{"formula": "FePd2Ag", "sg": "P4/mmm", "xc": "SevenNet-0 (machine-learned potential)", "remark": "doubtful: it relaxed to a cell whose proportions differ from the given one's by over 8%", "formation energy [eV per atom]": -0.1}
{"formula": "double perovskite NiO6Sr2W", "sg": "I4/m", "case": "+2% [001] uniaxial strain", "xc": "r2SCAN", "volume [Å³ per atom]": 12, "measured": "unstrained NiO6Sr2W (I4/m): volume 12.22 Å³/atom (diffraction)"}
{"formula": "BrCu3I2", "sg": "Imm2", "xc": "PBEsol", "transverse speed of sound in a polycrystal [km/s]": 1.614, "elastic Debye temperature [K]": 185.7}
{"formula": "Ni7Ge", "sg": "Pmm2", "xc": "r2SCAN", "remark": "doubtful", "volume [Å³ per atom]": 11}
{"formula": "Mg2O6SbY", "sg": "R3", "xc": "SevenNet-0 (machine-learned potential)", "volume [Å³ per atom]": 12}
{"formula": "Co6PtRh", "sg": "P-6m2", "xc": "LDA", "bulk modulus [GPa]": 257}
{"formula": "stillwellite-type BCaO5P", "xc": "MACE-MPA-0 (machine-learned potential)", "elastic constant C44 [GPa]": 45.67, "Poisson's ratio (Hill average)": 0.268, "longitudinal speed of sound in a polycrystal [km/s]": 7.510, "transverse speed of sound in a polycrystal [km/s]": 4.226, "elastic Debye temperature [K]": 629.5}
{"formula": "NbSnPtS6", "sg": "R3", "xc": "HSE06", "remark": "doubtful: it includes the strain energy of another functional's geometry", "formation energy [eV per atom]": -0.6}
{"formula": "wurtz-stannite Cu2MgSe4Si", "case": "ε = +1% along [010], all other strain components zero", "xc": "PBEsol", "hole mass (harmonic mean over directions) [m_e]": 0.374, "energy relative to the unstrained cell [meV/atom]": 0.590, "uniaxial stress, positive in tension [GPa]": 0.954}
{"formula": "Cd3SSe5Zn3", "sg": "P3m1", "xc": "r2SCAN", "electron effective mass [electron masses]": 0.12}
{"formula": "TiWCo6", "sg": "Fm-3m", "xc": "PBEsol", "formation energy [eV per atom]": -0.2}
{"formula": "ZrSn3S7Te", "sg": "P3m1", "xc": "r²SCAN+rVV10", "formation energy [eV per atom]": -0.8}
{"formula": "C4SiV2Zr", "sg": "P3m1", "xc": "r2SCAN", "density [g/cm³]": 4.585, "mean distance to the nearest neighbour [Å]": 1.945, "lattice constant a [Å]": 3.345, "lattice constant c [Å]": 10.06, "mean distance from the V site to its first shell of neighbours [Å]": 1.942}
{"formula": "Ni2Cu3", "sg": "Immm", "case": "+2% biaxial strain in the (100) plane, other dimensions held", "xc": "MACE-MPA-0 (machine-learned potential)", "energy relative to the unstrained cell [meV/atom]": 9.757, "mean in-plane stress, positive in tension [GPa]": 6.457}
{"formula": "Ag4Ba2GaIn3", "sg": "P-4m2", "case": "+0.5% [110] uniaxial strain", "xc": "r2SCAN", "volume [Å³ per atom]": 26}
{"formula": "Co2NiRu2", "sg": "I4mm", "xc": "PET-OMat-S (machine-learned potential)", "volume [Å³ per atom]": 12}
{"formula": "palmierite-type Ba3Nb2O8", "xc": "rSCAN", "calculated band gap [eV]": 5.2}
{"formula": "As3Be4Cs", "sg": "P4/mmm", "xc": "HSE06", "calculated smallest direct gap [eV]": 1.394}
{"formula": "Ga5N2PAs2", "sg": "Imm2", "xc": "PBEsol", "density of states within about 0.2 eV of the Fermi level [states/eV per atom]": 0.025}
{"formula": "InO4V", "sg": "Cmcm", "case": "at 10 GPa", "xc": "r2SCAN", "volume [Å³ per atom]": 12, "measured": "InO4V (Cmcm) at ambient pressure: volume 13.53 Å³/atom (diffraction)"}
{"formula": "V4Mn5O12", "sg": "C2/c", "xc": "r²SCAN+rVV10", "magnetic moment [μB per atom]": 1.5}
{"formula": "Cu2GaZr", "sg": "P63/mmc", "xc": "r2SCAN", "formation energy [eV per atom]": -0.4}
{"formula": "La2Rh2PdSi3", "sg": "Amm2", "xc": "r2SCAN", "density of states within about 0.2 eV of the Fermi level [states/eV per atom]": 0.431}
{"formula": "3C-AlN", "case": "under +4.5% shear between [110] and [001]", "xc": "HSE06", "calculated smallest direct gap [eV]": 5.359, "hole mass (harmonic mean over directions) [m_e]": 0.680, "energy relative to the unstrained cell [meV/atom]": 12.87, "shear stress [GPa]": 8.816, "measured": "AlN (F-43m): smallest direct gap 5.93 eV (film, spectroscopic ellipsometry)"}